Calculated properties

r²SCAN run on GaPd₃Lu₂ (P-3m1) finished: volume = 18.1 Å³/atom
r2SCAN+rVV10 run on SnAg₂TeS₂ (Cmc2₁), (100) face finished: surface energy = 0.31 J/m2
r²SCAN run on Pr2Ni (C2/m) (remark: 4f moments left out) finished: largest atomic moment = 0.09 μB, magnetisation = 0.06 T, size of the spin polarisation at Fermi level = 2 %, lead of parallel spins over the best other order = 6 meV per magnetic atom
r²SCAN run on pyrite-type RuTe₂ finished: lattice thermal conductivity in its best direction at 300 K by the Boltzmann equation in r2SCAN = 16.97 W/(m K), rise in the lattice thermal conductivity in r2SCAN at 300 K with one isotope of each element = 13.7 %
HSE run on tetragonal ZnF₂ finished: calculated least direct gap = 6.18 eV; vs expt.: band gap = 7.0 eV
r²SCAN run on Ca2Sb2O7 (Imma) finished: static dielectric constant = 16.6
r²SCAN run on AuCu3-type Pd₃Mg finished: shear modulus = 41 GPa, Young's modulus = 113 GPa
r2SCAN+rVV10 run on Sn₂Sb₂Se₅ (P-3m1) finished: shear modulus = 24 GPa, Young's modulus = 61 GPa
HSE run on orthorhombic GaScSr₂O₅ finished: calculated least direct gap = 4.53 eV
strained cells' stresses (r2SCAN+rVV10) run on ZnMg₄Se₅ (R3m) finished: longitudinal modulus, as AMSET was given it = 78 GPa
r2SCAN+rVV10 run on GaInSe₃ (P6₁) finished: calculated Kane energy of the transition across the least direct gap = 1.98 eV
rev-vdW-DF2 run on HgTl₂Se₂ (Pbam) finished: net magnetic moment = 0.00 μB/atom
Boltzmann equation in r2SCAN+rVV10 run on HgCu₂SiS₄ (I-42m) finished: share of the lattice thermal conductivity that is tunnelling between modes in r2SCAN with dispersion forces at 300 K = 9.24 %, ratio of the best direction's lattice thermal conductivity to the worst's at 300 K by the Boltzmann equation in r2SCAN = 1.97, lattice thermal conductivity in its worst direction at 300 K by the Boltzmann equation in r2SCAN = 0.94 W/(m K), mean width of the phonons, as a share of their frequency, in r2SCAN with dispersion forces at 300 K = 4.0 %, mean lattice thermal conductivity at 300 K by the Boltzmann equation in r2SCAN = 1.55 W/(m K)
r2SCAN+rVV10 run on CaB₂C₂ (I4/mcm) finished: density = 2.72 g/cm³, energy above competing phases = -80 meV/atom, cohesive energy = 6.49 eV/atom
r2SCAN+U run on Fe₃CaSi₄O₁₂ (P2₁) finished: calculated band gap = 2.64 eV
derived from AMSET without the carriers' screening of phonons (r2SCAN's bands fitted to HSE06's, with spin-orbit coupling), and from the phonons' Boltzmann equation (r2SCAN+rVV10) run on InGeSe₃ (P-31m) finished: peak figure of merit with electrons at 600 K for the lattice scaled from 300 K = 0.146
r²SCAN run on Ni (Fm-3m), (331) face finished: work function = 4.48 eV; vs expt.: Ni (Fm-3m): work function = 5.35 eV
anisotropic Eliashberg theory in r2SCAN run on Ga₃Pd₂La (P6/mmm) finished: superconducting temperature by anisotropic Eliashberg theory in r2SCAN, with any correction for spin-orbit coupling = 1.6 K
r²SCAN run on AlPd₆V (P4/mmm) finished: density = 10.26 g/cm³, energy above competing phases = 2 meV/atom, cohesive energy = 4.57 eV/atom, states at Fermi level = 0.58 per eV per atom
r²SCAN run on AlZnPS (R3m) finished: volume = 20.1 Å³/atom
Boltzmann equation in the hybrid HSE06 run on AlScN₂ (Pmc2₁), temperature: 300, grain: 1 finished: mean lattice thermal conductivity at 300 K by the Boltzmann equation in HSE06 = 53.34 W/(m K), lattice thermal conductivity in its worst direction at 300 K by the Boltzmann equation in HSE06 = 40.27 W/(m K), ratio of the best direction's lattice thermal conductivity to the worst's at 300 K by the Boltzmann equation in HSE06 = 1.53, mean width of the phonons, as a share of their frequency, at 300 K by the Boltzmann equation in HSE06 = 0.55 %, share of the lattice thermal conductivity that is tunnelling between modes at 300 K by the Boltzmann equation in HSE06 = 0.32 %, mean lattice thermal conductivity in grains of 1 nm at 300 K by the Boltzmann equation in HSE06 = 2.07 W/(m K)
r2SCAN+rVV10 run on luzonite-type In3GaAs4 (P-43m) finished: bulk modulus = 63 GPa
r2SCAN+rVV10 run on monoclinic ZrO2 (P21/c) finished: volume = 11.7 Å³/atom; vs expt.: volume = 11.70 Å³/atom (diffraction)
GGA-PBEsol run on BiAgPd₃ (P2₁/m), (011) face finished: work function = 4.34 eV